Computed values

LAK run on orthorhombic Ta₂S₅ (space group Cmmm, #65), P = 3 GPa finished: DOS near E_F (about ±0.2 eV) = 0.422 states/eV per atom
r2SCAN+D4 run on tetragonal ZnSbAsO (space group P4/nmm, #129), P = 3 GPa finished: DOS near E_F (about ±0.2 eV) = 0.113 states/eV per atom
WC run on Ga2Al2N3As (space group P3m1), +3.6% shear strain between [0001] and [1-100] (remark: doubtful: the average over energy may be far from the value at the Fermi level itself, and can even change the other way) finished: DOS near E_F (about ±0.2 eV) = 0.118 states/eV per atom
DFT (LDA) run on face-centered cubic cobalt finished: DOS near E_F (about ±0.2 eV) = 1.182 states/eV per atom, average electron speed at the Fermi level = 3.644 10⁵ m/s, degree of spin polarisation around E_F = -64.18 %, largest local spin magnetic moment μ_spin = 1.581 Bohr magnetons; vs experiment: Co (cubic close-packed (fcc), nanocrystalline, Fm-3m): ordered moment 1.8 μB (film, 21.6 nm, for Co, 300 K, SQUID magnetometry)
DFT (LDA) run on orthorhombic Au₂Pt (space group Cmcm, #63) (remark: doubtful) finished: DOS near E_F (about ±0.2 eV) = 0.399 states/eV per atom
LAK run on tetragonal CdPbTe₂ (space group P4/mmm, #123) (remark: doubtful) finished: DOS near E_F (about ±0.2 eV) = 0.170 states/eV per atom
vdW-DF run on rhombohedral HfTi₄CN₄ (space group R3m, #160) finished: DOS near E_F (about ±0.2 eV) = 0.396 states/eV per atom
DFT-r2SCAN run on D023 hafnium trialuminide, P = 10 GPa finished: DOS near E_F (about ±0.2 eV) = 0.260 states/eV per atom, melting point = 2285 K; vs experiment: HfAl3 (I4/mmm) at ambient pressure: melting point 1863 K (assessed phase diagram)
PBE+D3(BJ) run on S (space group R-3m) finished: DOS near E_F (about ±0.2 eV) = 0.441 states/eV per atom, average electron speed at the Fermi level = 14.96 10⁵ m/s, total energy with respect to the P3221 structure = 389.8 meV per atom
DFT-PBEsol run on NbWTe₄, 2D sheet, biaxial in-plane strain ε = -1% finished: DOS near E_F (about ±0.2 eV) = 0.268 states/eV per atom, E_strain = 3.024 meV per atom, avg. in-plane σ_2D (tension > 0) = -1.290 N/m
DFT-PBEsol run on tetragonal CuNaRbBr₄ (space group I4̄m2, #119) finished: DOS near E_F (about ±0.2 eV) = 0.396 states/eV per atom, degree of spin polarisation around E_F = 14.28 %, largest local spin magnetic moment μ_spin = 0.198 Bohr magnetons
DFT-PBEsol run on CaCu5-type Cu₅Y (space group P6/mmm, #191), (0001)-plane biaxial strain: -1.5%, cell clamped out of plane (remark: doubtful: the average over energy may be far from the value at the Fermi level itself, and can even change the other way) finished: DOS near E_F (about ±0.2 eV) = 0.536 states/eV per atom
DFT-PBE run on AuInSTe (space group R3m) finished: DOS near E_F (about ±0.2 eV) = 0.084 states/eV per atom
LDA (VWN) run on cubic Cu₂KRb (space group Fm3̄m, #225), P = 2 GPa finished: DOS near E_F (about ±0.2 eV) = 0.103 states/eV per atom
r2SCAN+SOC run on cubic AgPdK₂F₆ (space group Fm3̄m, #225) finished: DOS near E_F (about ±0.2 eV) = 0.392 states/eV per atom
DFT (LDA) run on monoclinic Fe₃Mn (space group C2/m, #12), uniaxial strain ε = +1.5% along [100] finished: DOS near E_F (about ±0.2 eV) = 1.643 states/eV per atom, average electron speed at the Fermi level = 2.938 10⁵ m/s, E_strain = 3.809 meV per atom, longitudinal stress in uniaxial tension (+) or compression (−) = 8.348 GPa